Calculated properties

Q: What does HSE06 hybrid DFT give for Rb2Cu(H2P2O7)2·2H2O [P-1]?
A: The calculated least direct gap is 4.59 eV.

Task: estimate the HSE06 hybrid DFT result for AcReO4F2 [P1, No. 1].
Answer: calculated least direct gap 5.83 eV, calculated band gap with spin-orbit coupling 5.67 eV and calculated least direct gap with spin-orbit coupling 5.77 eV

Task: estimate the HSE06 hybrid DFT result for Cs3ZrOF5 [I4mm, No. 107].
Answer: calculated least direct gap 6.01 eV and calculated band gap with spin-orbit coupling 6.00 eV

Task: estimate the HSE06 hybrid DFT result for La2B8O15 [P2/c, No. 13].
Answer: calculated least direct gap 7.12 eV and calculated band gap with spin-orbit coupling 7.06 eV

Q: What does HSE06 hybrid DFT give for C13H16Ru [P-1, No. 2]?
A: The calculated least direct gap is 4.26 eV and the calculated band gap with spin-orbit coupling is 4.18 eV.

Q: What does HSE06 hybrid DFT give for CoSbSe [Pmn21, No. 31]?
A: The calculated least direct gap is 0.73 eV, the calculated band gap with spin-orbit coupling is 0.21 eV and the calculated least direct gap with spin-orbit coupling is 0.76 eV.

Task: estimate the r2SCAN+rVV10 result for CsAgPuSe3 [Cmcm, No. 63].
Answer: calculated least direct gap 0.46 eV and calculated band gap with spin-orbit coupling 0.21 eV

Q: What does r2SCAN meta-GGA give for copper(II) fluoride [Pbcn, No. 60]?
A: The calculated least direct gap is 1.53 eV.

Q: What does HSE06 hybrid DFT give for Na2Ca3CeSe6 [C2/m, No. 12]?
A: The calculated least direct gap is 2.03 eV, the calculated band gap with spin-orbit coupling is 1.70 eV and the calculated least direct gap with spin-orbit coupling is 1.80 eV.

Q: What does HSE06 hybrid DFT give for indium borate [Pnma, No. 62]?
A: The calculated least direct gap is 4.68 eV and the calculated band gap with spin-orbit coupling is 4.55 eV.
As measured, InBO3 (R-3c) has a band gap of 5.4 eV (powder).

Task: estimate the HSE06 hybrid DFT result for Li2FeAlO4 [Pc].
Answer: calculated least direct gap 4.79 eV

Q: What does HSE06 hybrid DFT give for LaAuTe2 [Pbcm, No. 57]?
A: The calculated least direct gap is 1.32 eV, the calculated band gap with spin-orbit coupling is 1.01 eV and the calculated least direct gap with spin-orbit coupling is 1.12 eV.

Q: What does GW (G₀W₀@r2SCAN) give for LiBiO2 [Ibam, No. 72]?
A: The calculated least direct gap is 3.74 eV, the quasiparticle weight at valence top is 0.76, the quasiparticle weight at conduction bottom is 0.81, the calculated band gap with spin-orbit coupling is 3.55 eV and the calculated least direct gap with spin-orbit coupling is 3.57 eV.

Q: What does HSE06 hybrid DFT give for KTa5O13 [Pbcm]?
A: The calculated least direct gap is 4.85 eV, the calculated band gap with spin-orbit coupling is 4.79 eV and the calculated least direct gap with spin-orbit coupling is 4.81 eV.

Q: What does HSE06 hybrid DFT give for scandium niobate [Cmmm, No. 65]?
A: The calculated least direct gap is 3.73 eV and the calculated band gap with spin-orbit coupling is 3.63 eV.
When ScNbO4 (P2/c) is measured, the optical gap is 4.8 eV (from a fit with excitons, not a Tauc plot, at room temperature, by diffuse reflectance, on a powder).

Task: estimate the HSE06 hybrid DFT result for Li2ScReN4 [I212121, No. 24].
Answer: calculated least direct gap 3.33 eV, calculated band gap with spin-orbit coupling 3.12 eV and calculated least direct gap with spin-orbit coupling 3.32 eV

Q: What does HSE06 hybrid DFT give for FePS [P21/c]?
A: The calculated least direct gap is 1.59 eV and the calculated band gap with spin-orbit coupling is 1.18 eV.
As measured, FePS (P21/c) has a band gap of 0.25 eV (arsenopyrite type, ceramic, thermal gap, from resistivity above 500 K, resistivity vs temperature).

Task: estimate the HSE06 hybrid DFT result for Sr3CaCoO6 [R-3c, No. 167].
Answer: calculated least direct gap 3.03 eV

Q: What does HSE06 hybrid DFT give for C18H12N2O4Zn [P-1]?
A: The calculated least direct gap is 3.97 eV and the calculated band gap with spin-orbit coupling is 3.95 eV.

Q: What does r2SCAN+rVV10 give for Cs6Au3ICl2 [C2/m, No. 12]?
A: The calculated least direct gap is 3.24 eV and the calculated band gap with spin-orbit coupling is 3.14 eV.

Q: What does r2SCAN+rVV10 give for NaLiGa2Cl8 [I-4m2, No. 119]?
A: The calculated least direct gap is 4.81 eV.

Q: What does r2SCAN meta-GGA give for CsAlTiO4 [Imm2, No. 44]?
A: The calculated least direct gap is 4.52 eV.

Task: estimate the HSE06 hybrid DFT result for TlPaSiO5 [C2/c, No. 15].
Answer: calculated least direct gap 4.01 eV, calculated band gap with spin-orbit coupling 3.88 eV and calculated least direct gap with spin-orbit coupling 3.88 eV

Task: estimate the HSE06 hybrid DFT result for C8H20Cl3NPd [Immm, No. 71].
Answer: calculated least direct gap 3.39 eV and calculated band gap with spin-orbit coupling 3.32 eV

Q: What does r2SCAN+U give for olivine-type MgCoSiO4?
A: The calculated least direct gap is 3.38 eV.

Task: estimate the HSE06 hybrid DFT result for Cs2K3CuAs2 [P63/mmc].
Answer: calculated least direct gap 1.04 eV and calculated band gap with spin-orbit coupling 0.88 eV

Task: estimate the HSE06 hybrid DFT result for YbMn(PO4)2 [P-1, No. 2].
Answer: calculated least direct gap 3.48 eV

Task: estimate the HSE06 hybrid DFT result for Na3Ca2TaO6 [C2/m, No. 12].
Answer: calculated least direct gap 6.04 eV, calculated band gap with spin-orbit coupling 5.94 eV and calculated least direct gap with spin-orbit coupling 6.03 eV

Task: estimate the HSE06 hybrid DFT result for KZnScF6 [Imma, No. 74].
Answer: calculated least direct gap 6.93 eV and calculated band gap with spin-orbit coupling 6.89 eV

Task: estimate the HSE06 hybrid DFT result for magnesium hafnate [R-3, No. 148].
Answer: calculated least direct gap 6.78 eV, calculated band gap with spin-orbit coupling 6.74 eV and calculated least direct gap with spin-orbit coupling 6.77 eV

Task: estimate the HSE06 hybrid DFT result for C12H12Cl2CuN4O10 [P-1, No. 2].
Answer: calculated least direct gap 4.21 eV

Q: What does HSE06 hybrid DFT give for AgCoF6 [P-1, No. 2]?
A: The calculated least direct gap is 2.23 eV.